Simulation summary

formula	symmetry	method	bulk modulus [GPa]	observed
BaSO4	Pnma	optB88-vdW	60	bulk modulus = 52.9 GPa (orthorhombic, single crystal, 288 K, Reuss value from single-crystal elastic constants)
orthorhombic SbZn	Pbca	r²SCAN0	59	bulk modulus = 54.8 GPa (roughly, at 300 K, from ultrasonic elastic constants)